compound; symmetry; case; method; remark; average volume per atom [Å³/atom]; measured
PtCu2In; I-4m2; -; mBEEF; -; 14; -
Fe3GaAl2; P4/mmm; -2.4% (001) biaxial strain; PBEsol; -; 11; -
NbMoSSe3; P3m1; -; GFN1-xTB (tight binding); doubtful: it relaxed to a cell whose proportions differ from the given one's by over 8%; 18; -
AlInGaBAs4; Pm; -; HSE06; -; 22; -
ordered Si0.5Sn0.5; P-6m2; under 0.5 GPa pressure; SCAN0; doubtful: the cell may not be fully relaxed; 26; -
Hf2GaC; R-3m; -; MS-PBEl; -; 16; -
Mg2Sc2Ni; I4/mmm; -1% biaxial strain in the (001) plane; HSE06; -; 20; -
Sc2IrSn; P4/mmm; -; PBEsol; -; 19; -
Ta6GaSb; Pm-3; -; mBEEF; -; 17; -
TaZnPtNi; I-4m2; -; r2SCAN; -; 14; -
Ti3Ge; Cmcm; -; r2SCAN; -; 16; -
ordered AgZnAl0.5Ga0.5S3; P1; -; HSE06; -; 21; -
HfW2Si6; C222; -; HSEsol; -; 14; -
stannite Cu2CdSiTe4; -; -; PBEsol; -; 27; -
LaMn2Ge2N; Cmmm; -1% (001) biaxial strain; PBEsol; -; 14; -
ordered Zr0.5Ti0.5Te3; Pm; -; optPBE-vdW; -; 30; -
layered LiNbO2; -; +0.8% (11-20) biaxial strain; PBEsol; -; 10; unstrained LiNbO2 (P63/mmc): volume 9.66 Å³/atom (diffraction)
MoIr; Cmmm; -; PET-MAD-S 1.6 (machine-learned potential); -; 15; MoIr (Pmma): volume 14.64 Å³/atom (diffraction)
La2YRu3Si6; C2/m; -; HSE06; -; 19; -
LiOH; Ama2; -; HSE06; -; 8; LiOH (P4/nmm): volume 9.08 Å³/atom (diffraction)
LiAgCu; Imm2; -; PBEsol; -; 14; -
Hf4CN2; I4/mmm; -; r²SCAN+SOC; -; 14; -
ZrInSe; P4/nmm; -; HSE06; -; 22; -
SrTiO3; R-3; -1.5% (10-10) biaxial strain; PBEsol; -; 13; unstrained SrTiO3 (Pm-3m): volume 11.91 Å³/atom (diffraction)